Computed values

SrMgSnSe₄ in Fdd2
functional: DFT (PBEsol)
formation energy: -1.09 eV per atom

B1 RbF, with r2SCAN cell and atomic positions
functional: r²SCAN with independent particles and G0W0's gap, at 589 nm
refractive index: 1.39
birefringence: 0.000
measured: refractive index = 1.394 (at 750 nm)

CuAlTe2 in I-42d
functional: vdW-DF3-opt2
formation energy: -0.32 eV per atom

orthorhombic Ca₂Ge
functional: HSE06+D3
theoretical least direct gap: 0.58 eV

YbPO4 in I41/amd
functional: r²SCAN0
theoretical band gap: 6.62 eV

perovskite KCuF3 in I4/mcm
functional: rVV10
remark: without LO-TO splitting
highest zone-center phonon: 464 cm⁻¹

Mn₃Al₂Si₃O₁₂ in Ia3̄d
functional: RPBE
bulk modulus: 146 GPa
measured: bulk modulus = 171.8 GPa (spessartine, isothermal, powder XRD compression)

rock-salt NaF in Fm-3m
functional: HSE06+D3
isotropic shear modulus: 37.1 GPa
isotropic Young's modulus: 91.7 GPa
isotropic Poisson's ratio: 0.234
elastic constant C11: 129 GPa
elastic constant C12: 21.6 GPa
elastic constant C13: 21.6 GPa
measured: shear modulus = 31.16 GPa (NaCl structure, polycrystal, 298 K, Voigt-Reuss-Hill average of single-crystal constants, from single-crystal elastic constants), Young's modulus = 77 GPa (polycrystal, 298 K), Poisson's ratio = 0.24 (single crystal, 300 K, isotropic average of handbook single-crystal elastic constants), C11 = 96.3 GPa (single crystal, 300 K), C12 = 24.4 GPa (rock-salt)

wurtzite BeO in P6₃mc
functional: vdW-DF2
remark: without LO-TO splitting
highest zone-center phonon: 872 cm⁻¹
measured: highest zone-centre phonon = 1097 cm⁻¹ (bromellite, Raman)

CrCl₃ in C2/m
functional: r²SCANh
volume: 23.6 Å³ per atom
measured: CrCl3 (P3212): volume = 22.60 Å³/atom (diffraction)

tetragonal rutile SnO₂
functional: HSEsol
lattice constant a: 4.719 Å
lattice constant c: 3.172 Å
measured: a = 4.74, c = 3.187 Å (powder, room-temperature XRD)

Na₂SO₃ in P3̄
functional: vdW-DF-cx
theoretical band gap: 4.93 eV

AlI₃ in P2₁/c
functional: DFT (PBEsol)
volume: 41.8 Å³ per atom
measured: volume = 41.17 Å³/atom (diffraction)

CsGdHgSe₃ in Cmcm
functional: DFT (PBE)
lattice constant a: 4.343 Å
lattice constant b: 16.359 Å
lattice constant c: 11.242 Å
measured: a = 4.276, b = 15.877, c = 11.114 Å (153 K, diffraction, on the paper's own axes)

CoCO3 in R-3c
functional: BLYP, Reuss's bound, as under hydrostatic pressure
bulk modulus: 103 GPa
measured: bulk modulus = 125 GPa (calcite structure, powder, 300 K, high-pressure energy-dispersive XRD)

Bi₄O₃(BO₃)₂ in P2₁/c
functional: HSEsol
electronic permittivity: 4.78

Li2TiGeO5 in P4/nmm, on the r2SCAN structure
functional: hybrid DFT (HSE06)
remark: on the structure from r²SCAN
electronic permittivity: 3.31

alpha-Dy
functional: DFT (PBE)
isotropic shear modulus: 25.4 GPa
isotropic Young's modulus: 63.0 GPa
isotropic Poisson's ratio: 0.239
elastic constant C11: 70.7 GPa
elastic constant C12: 20.1 GPa
elastic constant C13: 24.9 GPa
measured: shear modulus = 24.7 GPa (α, hexagonal), Young's modulus = 61.4 GPa (α (hcp), 300 K), Poisson's ratio = 0.247, C11 = 74.3 GPa (single crystal, 300 K), C12 = 25.5 GPa (single crystal), C13 = 22.33 GPa (α, hcp, single crystal, 298 K, adiabatic)

YGa in Cmcm
functional: LAK
magnetic moment: 0.13 μB per atom

Yb₂Ni₁₂P₇ in P6̄
functional: revPBE
magnetic moment: 0.00 μB per atom

PtPb in P6₃/mmc
functional: r²SCAN+rVV10
lattice constant a: 4.294 Å
lattice constant c: 5.496 Å
measured: a = 4.26 Å (NiAs type)

high-temperature Ru₂Ge₃
functional: HSEsol
lattice constant a: 5.667 Å
lattice constant c: 9.160 Å
measured: a = 5.709 Å (tetragonal Ru2Si3 type, x-ray diffraction)

beryllonite (NaBePO4) in P21/c
functional: revPBE+D3
volume: 10.7 Å³ per atom
measured: volume = 10.65 Å³/atom (diffraction)

Mg10Si3O14(OH)4 in Pnn2
functional: DFT (r2SCAN)
elastic constant C33: 291 GPa
elastic constant C44: 92.6 GPa
elastic constant C66: 92.3 GPa

Ti₂SnC MAX phase in P6₃/mmc
functional: HSEsol
elastic constant C33: 303 GPa
elastic constant C44: 111 GPa
elastic constant C66: 104 GPa

Ce₃Pd₃Bi₄ in I4̄3d
functional: optB88-vdW
magnetic moment: 0.00 μB per atom

CsBiGeS4 in P21/c
functional: SCAN
formation energy: -0.73 eV per atom

alpha-MoSi₂
functional: r²SCAN+D3
volume: 13.2 Å³ per atom
measured: volume = 13.42 Å³/atom (diffraction)

perovskite KNiF₃ in Pm3̄m
functional: LAK
formation energy: -2.88 eV per atom

NdVO₄ in I4₁/amd
functional: PBEsol, harmonic, on the crystal relaxed again in that
highest phonon at Γ with LO-TO splitting: 940 cm⁻¹

L12 Zr₃Al
functional: r²SCAN+rVV10
formation energy: -0.31 eV per atom

Nowotny–Juza LiZnP
functional: rev-vdW-DF2
volume: 15.6 Å³ per atom
measured: volume = 16.08 Å³/atom (diffraction)